Computed values

MS-PBEl run on Al2Pd4NbTi (space group P-6m2), superlattice with 1/1 periodicity finished: DOS near EF (about ±0.4 eV) = 0.543 states/eV per atom
PET-OMat-S (machine-learned potential) run on AlAg2Sr (space group Cmcm) finished: GH = 14.62 GPa, Hill Young's modulus EH = 38.76 GPa, highest Γ-point phonon frequency of the simulation cell = 250.9 1/cm, ν (Hill average) = 0.325, aggregate compressional wave velocity VP = 3.155 km/s, transverse sound velocity vt of the polycrystalline aggregate = 1.605 km/s
r²SCAN run on PdPtCo2Si2 (space group P-4m2) finished: DOS near EF (about ±0.4 eV) = 0.554 states/eV per atom
PET-OMat-S (machine-learned potential) run on Pd4CoNi (space group P4/nmm) finished: single-crystal elastic constant C44 = 94.12 GPa, highest Γ-point phonon frequency of the simulation cell = 233.2 1/cm, ν (Hill average) = 0.325, aggregate compressional wave velocity VP = 4.786 km/s, transverse sound velocity vt of the polycrystalline aggregate = 2.437 km/s, Debye temperature derived from elastic moduli = 337.8 K
PET-MAD-S 1.6 (machine-learned potential) run on vanadium monoboride (VB) (space group Pnma) finished: cell volume per atom = 9.0 Å^3/atom [lab value: VB (Cmcm): volume = 9.16 Å³/atom (295 K, diffraction)]
DFT-LDA run on HgAgHf4N2 (space group P-3m1), superlattice with 2/2 periodicity finished: DOS near EF (about ±0.4 eV) = 0.450 states/eV per atom
HSE run on SnZnAsP (space group I212121), superlattice with 1/1 periodicity finished: average distance d_avg from As to the 4 nearest atoms = 2.536 Å
TM run on CdI2-type silicon disulfide (space group P-3m1) (remark: doubtful: it includes the strain energy of another functional's geometry) finished: heat of formation = -0.73 eV/atom [lab value: SiS2 (Ibam): formation enthalpy = -250 kJ/mol (298 K, thermochemical tables)]